crystal; space group; case; measured; functional; remark; result
orthorhombic CoNi3Si8; Cmmm; +3% uniaxial strain along [001]; -; GGA-PBE; -; "unit cell dimension a 7.665 angstrom; cell parameter along the b axis 10.58 angstrom; lattice parameter c 3.947 angstrom; density 4.769 g/cc; ⟨dNN⟩ 2.327 angstrom; shortest Si–X distance (X in the first shell) 2.307 angstrom"
CrFeCN; P3m1; -; -; GGA-PBE; -; "unit cell dimension a 3.314 angstrom; lattice parameter c 4.060 angstrom; density 5.757 g/cc; ⟨dNN⟩ 1.913 angstrom; shortest N–X distance (X in the first shell) 1.913 angstrom; longest N–neighbour distance in the first coordination sphere 2.033 angstrom"
trigonal WSi2C3; P3m1; -; -; GGA-PBE; -; "unit cell dimension a 3.109 angstrom; lattice parameter c 8.141 angstrom; density 6.725 g/cc; ⟨dNN⟩ 1.921 angstrom"
tetragonal Ba2TiSnO6; P4/mmm; -; -; GGA-PBE; -; "unit cell dimension a 4.106 angstrom; lattice parameter c 8.171 angstrom; density 6.476 g/cc; ⟨dNN⟩ 2.185 angstrom; shortest Sn–X distance (X in the first shell) 2.053 angstrom; longest Sn–neighbour distance in the first coordination sphere 2.124 angstrom"
trigonal tungsten sulfoselenide; P-3m1; +1.2% uniaxial strain along [1-100]; -; PBE+D3(BJ); -; "unit cell dimension a 3.242 angstrom; lattice parameter c 24.89 angstrom; density 8.707 g/cc; ⟨dNN⟩ 2.473 angstrom; shortest S–X distance (X in the first shell) 2.420 angstrom; longest S–neighbour distance in the first coordination sphere 2.431 angstrom"
monoclinic Ta2WC3; C2/m; +2.4% uniaxial strain along [010]; -; GGA-PBEsol; -; "unit cell dimension a 13.54 angstrom; cell parameter along the b axis 3.195 angstrom; lattice parameter c 6.158 angstrom; density 14.89 g/cc; ⟨dNN⟩ 2.191 angstrom; shortest Ta–X distance (X in the first shell) 2.190 angstrom"
Ti2NbTa2C5; R3m; -3% uniaxial strain along [1-100]; -; GGA-PBEsol; -; "unit cell dimension a 3.043 angstrom; lattice parameter c 38.27 angstrom; density 9.739 g/cc; ⟨dNN⟩ 2.159 angstrom; shortest C–X distance (X in the first shell) 2.131 angstrom; longest C–neighbour distance in the first coordination sphere 2.217 angstrom"
rhombohedral Ti8O13; R-3; -; -; GGA-PBE; -; "unit cell dimension a 7.780 angstrom; lattice parameter c 14.06 angstrom; density 3.995 g/cc; ⟨dNN⟩ 1.949 angstrom"
CrB-type HfAl; Cmcm; -; a = 3.253, b = 10.831, c = 4.282 Å (quoted from Edshammar, on the paper's own axes), density = 8.97 g/cm³ (Bf type, powder, directly measured density); r²SCAN; -; "unit cell dimension a 3.239 angstrom; cell parameter along the b axis 10.80 angstrom; lattice parameter c 4.275 angstrom; density 9.122 g/cc; ⟨dNN⟩ 2.741 angstrom"
tetragonal La2FeTiO6; P4/mmm; at 1.5 GPa; -; GGA-PBE; -; "unit cell dimension a 5.576 angstrom; lattice parameter c 3.901 angstrom; density 6.538 g/cc; ⟨dNN⟩ 2.106 angstrom; shortest Fe–X distance (X in the first shell) 1.950 angstrom; longest Fe–neighbour distance in the first coordination sphere 2.010 angstrom"
WTiC; Pna21; +0.75% biaxial strain in the (001) plane; -; GGA-PBE; -; "unit cell dimension a 5.297 angstrom; cell parameter along the b axis 6.081 angstrom; lattice parameter c 4.746 angstrom; density 10.59 g/cc; ⟨dNN⟩ 2.116 angstrom; shortest W–X distance (X in the first shell) 2.112 angstrom"
ZrSnS4; -; two-dimensional structure; -; GGA-PBEsol; -; "unit cell dimension a 3.628 angstrom; cell parameter along the b axis 6.379 angstrom; ⟨dNN⟩ 2.547 angstrom; separation of the outermost nuclei along the surface normal 2.932 angstrom"
tetragonal ZnSbAsO; P4/nmm; at 3 GPa; -; r²SCAN; -; "unit cell dimension a 3.859 angstrom; lattice parameter c 8.838 angstrom; density 7.016 g/cc; ⟨dNN⟩ 2.388 angstrom"
trigonal GeSiCSn; P3m1; +1.2% uniaxial strain along [0001]; -; GGA-PBEsol; -; "unit cell dimension a 3.699 angstrom; lattice parameter c 6.248 angstrom; density 5.191 g/cc; ⟨dNN⟩ 2.106 angstrom; shortest Sn–X distance (X in the first shell) 2.257 angstrom; longest Sn–neighbour distance in the first coordination sphere 2.257 angstrom"
CaLi2Si2; I4/mmm; at 6 GPa; -; LDA; -; "unit cell dimension a 3.891 angstrom; lattice parameter c 10.81 angstrom; density 2.235 g/cc; ⟨dNN⟩ 2.492 angstrom; mean bond length between the Li site and its 4 nearest neighbours 2.508 angstrom"
orthorhombic AuPSn2O6; Pmm2; -; -; GGA-PBE; doubtful; "unit cell dimension a 4.064 angstrom; cell parameter along the b axis 8.855 angstrom; lattice parameter c 3.897 angstrom"
monoclinic ordered NbAs0.25P0.75; C2; -2.4% uniaxial strain along [010]; -; GGA-PBE; -; "unit cell dimension a 4.809 angstrom; cell parameter along the b axis 11.23 angstrom; lattice parameter c 4.809 angstrom; density 6.901 g/cc; ⟨dNN⟩ 2.539 angstrom; shortest P–X distance (X in the first shell) 2.517 angstrom"
orthorhombic ordered Zr0.5Ti0.5Si; Pmn2_1; -3% biaxial strain in the (001) plane; -; GGA-PBE; -; "unit cell dimension a 3.616 angstrom; cell parameter along the b axis 6.568 angstrom; lattice parameter c 5.268 angstrom; density 5.183 g/cc; ⟨dNN⟩ 2.499 angstrom; shortest Si–X distance (X in the first shell) 2.400 angstrom"
CoNi4Si10; R-3m; -2.25% uniaxial strain along [0001]; -; r²SCAN; -; "unit cell dimension a 3.806 angstrom; lattice parameter c 45.35 angstrom; density 5.031 g/cc; ⟨dNN⟩ 2.279 angstrom; shortest Ni–X distance (X in the first shell) 2.272 angstrom; longest Ni–neighbour distance in the first coordination sphere 2.338 angstrom"
orthorhombic YScAl2N4; Cmmm; at 4 GPa; -; GGA-PBE; -; "unit cell dimension a 6.288 angstrom; cell parameter along the b axis 8.877 angstrom; lattice parameter c 3.141 angstrom; density 4.619 g/cc; ⟨dNN⟩ 2.195 angstrom; shortest Al–X distance (X in the first shell) 2.221 angstrom"
Sn3GeO8; C2/m; +1.5% biaxial strain in the (010) plane; -; GGA-PBEsol; -; "unit cell dimension a 9.451 angstrom; cell parameter along the b axis 6.217 angstrom; lattice parameter c 4.782 angstrom; density 6.581 g/cc; ⟨dNN⟩ 1.977 angstrom; shortest Sn–X distance (X in the first shell) 2.031 angstrom"
α-magnesium orthosilicate; -; at 7.5 GPa; "Mg2SiO4 (Pnma): a = 10.201, b = 5.984, c = 4.755 Å (diffraction, on the paper's own axes); Mg2SiO4 (Pnma) at ambient pressure: density = 3.2 g/cm³ (theoretical density)"; r²SCAN; -; "unit cell dimension a 9.943 angstrom; cell parameter along the b axis 5.858 angstrom; lattice parameter c 4.694 angstrom; density 3.417 g/cc; ⟨dNN⟩ 1.738 angstrom; shortest Mg–X distance (X in the first shell) 2.001 angstrom"
rhombohedral ordered Cd0.4Zn0.6Se0.2Te0.8; R3m; -2.4% uniaxial strain along [1-100]; -; GGA-PBEsol; -; "unit cell dimension a 4.283 angstrom; lattice parameter c 53.75 angstrom; density 5.796 g/cc; ⟨dNN⟩ 2.625 angstrom; shortest Zn–X distance (X in the first shell) 2.619 angstrom; longest Zn–neighbour distance in the first coordination sphere 2.645 angstrom"
trigonal ordered In0.75Ga0.25Te0.5Se0.5; P3m1; -2.4% biaxial strain in the (0001) plane; -; PBE+D3(BJ); -; "unit cell dimension a 4.016 angstrom; lattice parameter c 17.16 angstrom; density 5.731 g/cc; ⟨dNN⟩ 2.677 angstrom; shortest In–X distance (X in the first shell) 2.619 angstrom; longest In–neighbour distance in the first coordination sphere 2.799 angstrom"